Simulation summary

Calculations on NaH (110) [Fm$\bar{3}$m] (slab thickness = 3.4 Å) with revPBE+D3 yield an electron affinity (EA) of 1.66 eV.

With DFT-PBE, we obtain for Bi$_2$O$_2$Se (101) [I4/mmm] (slab thickness = 7.3 Å) an electron affinity (EA) of 2.85 eV.

As measured, the (10-10) surface of ZnO (P63mc) has an electron affinity of 4.6 eV ((10-10) face). Calculations on ZnO (10$\bar{1}$0) (slab thickness = 11.4 Å) with DFT-r2SCAN yield an electron affinity (EA) of 4.79 eV.

With DFT-HSE06, we obtain for PbAs$_2$O$_6$ (11$\bar{2}$0) [P$\bar{3}$1m] (slab thickness = 10.0 Å) an electron affinity (EA) of 4.05 eV.

With DFT-PBEsol, we obtain for ordered Cd$_{0.5}$Zn$_{0.5}$O (010) [Pmc2$_1$] (slab thickness = 12.0 Å) an electron affinity (EA) of 5.19 eV.

As measured, SnO2 (rutile, P42/mnm) has an electron affinity of 4.5 eV (approximate, from conduction band minimum versus vacuum). With DFT-PBE, we obtain for SnO$_2$ (0001) [P3$_1$21] (slab thickness = 10.4 Å) an electron affinity (EA) of 5.47 eV.

As measured, MoS2 (P63/mmc) has an electron affinity of 4 eV. Calculations on a sheet of 3R-MoS2 [R3m] (2 layers) with DFT-r2SCAN (remark: doubtful) yield an electron affinity (EA) of 4.29 eV.

Calculations on a sheet of BiSbSeTe2 with DFT-PBEsol yield an electron affinity (EA) of 4.48 eV.

Calculations on ordered Ga$_{0.5}$Al$_{0.5}$N (010) [Cm] (slab thickness = 7.9 Å) with HSE06@PBE yield an electron affinity (EA) of 3.25 eV.

With DFT (LDA), we obtain for ordered CdSe$_{0.5}$Te$_{0.5}$ (11$\bar{2}$0) [P3m1] (slab thickness = 8.9 Å) an electron affinity (EA) of 4.17 eV.

Calculations on a nanosheet of MoTeSe [C2/m] (2L) with r2SCAN+D3(BJ) yield an electron affinity (EA) of 3.88 eV.

With DFT-HSE06, we obtain for a Sb$_{\mathrm{Se}}$ center in a sheet of ordered InSe$_{0.5}$S$_{0.5}$ (dopant: Sb, 11.1%) (remark: doubtful: the step to a band edge, which was taken from another method's bands, may not hold here) an electron affinity (EA) of 5.58 eV.

Calculations on a (110)-oriented film of CsI (around 10 angstroms thick, outermost cesium swapped out for potassium) with DFT (LDA) yield an electron affinity (EA) of 2.27 eV.

With DFT-HSE06, we obtain for ordered Zr$_{0.5}$Ti$_{0.5}$O$_2$ (110) [C2/m] (slab thickness = 11.0 Å) an electron affinity (EA) of 3.19 eV.

As measured, Y2O3 (Ia-3) has an electron affinity of 1.84 eV. Calculations on hexagonal Y$_2$O$_3$ (0001) [P$\bar{3}$m1] (slab thickness = 5.9 Å) with HSE06@PBE yield an electron affinity (EA) of 2.05 eV.

With HSE06+D3(BJ), we obtain for InLiTe$_2$ (11$\bar{2}$0) [P3m1] (slab thickness = 9.0 Å) an electron affinity (EA) of 4.19 eV.